Simulation summary

## Cu2CoSnS4 in I-42m
HSEsol results
local spin moment on Co: 2.45 μ_B

## trirutile cobalt antimonate
PBEsol results
local spin moment on Co: 2.45 μ_B
experiment: ordered moment 3.3 μB (for Co, give or take 0.2, extrapolated to 0 K, by neutron diffraction)

## inverse spinel cobalt gallate in #74
r²SCAN0 results
local spin moment on Co: 2.63 μ_B

## CoGa3 in P42/mnm
AM05 results
local spin moment on Co: 0.00 μ_B

## CoF$_2$ (cobalt difluoride) in #136
optB88-vdW results
local spin moment on Co: 2.51 μ_B
experiment: ordered moment 2.57 μB (for Co, at a low temperature)

## Sr2Co2O5 in Ima2
vdW-DF-cx results
local spin moment on Co: 2.44 μ_B
local spin moment on O: 0.36 μ_B
experiment: ordered moment 3.12 μB (for Co, give or take 0.13, the larger of two, on the octahedral site, at 10 K, by neutron diffraction, on a powder)

## Co$_2$MnGe in #225
r²SCANh results
local spin moment on Co: 1.06 μ_B
local spin moment on Mn: 3.38 μ_B
experiment: ordered moment 0.93 μB (for Co, XMCD), ordered moment 3.6 μB (L21, for Mn)

## LuCoC$_2$ in #38
PBEsol results
local spin moment on Co: 0.00 μ_B

## CoB (cobalt monoboride) in #62
r²SCAN+rVV10 results
local spin moment on Co: 0.00 μ_B

## LuCo$_3$ in #166
PBE results
local spin moment on Co: 1.53 μ_B

## LaCoGe$_3$ in #107
r²SCAN+D3 results
local spin moment on Co: 0.00 μ_B

## CoFe$_2$O$_4$ (cobalt ferrite) in #74
PBE+D3 results
remark: D3 may have made this false
local spin moment on Co: 2.36 μ_B
local spin moment on Fe: 3.47 μ_B